Measurements on Na3AlF6 (P21/c) find a volume of 11.79 Å³/atom (295 K, diffraction). Calculations on sodium aluminum fluoride (space group P-31c) (ISPIN = 1) with r2SCAN+rVV10 yield a volume of 13 Å³ per atom.
Calculations on Ni₂P₃S (space group P-1) (temperature: 300) with PET-MAD, anharmonic (SCPH), on a structure that the potential relaxed and DFT didn't yield a lowest static frequency in the superlattice at 300 K by SCPH in a learned potential of 43 cm⁻¹, a static frequency of the softest mode that doubles the cell at 300 K by SCPH in a learned potential of 43 cm⁻¹, an anharmonicity σ, with zero-point motion, at 300 K by SCPH in a learned potential of 0.17, a vibrational free energy at 300 K by SCPH in a learned potential of 24.5 meV per atom and a temperature from which it is stable by SCPH in a learned potential of 0.0 K.
With r2SCAN meta-GGA, we obtain for TiZnAl2 (space group P4/mmm) a phonon-limited resistivity at 300 K of 7 μΩ cm.
Calculations on TlYO₂ (space group P6₃/mmc) with a calculation of effective masses (r2SCAN on HSE06's structure, without spin-orbit coupling) yield a distance from the holes' edge to the other spin's of 0.00 eV.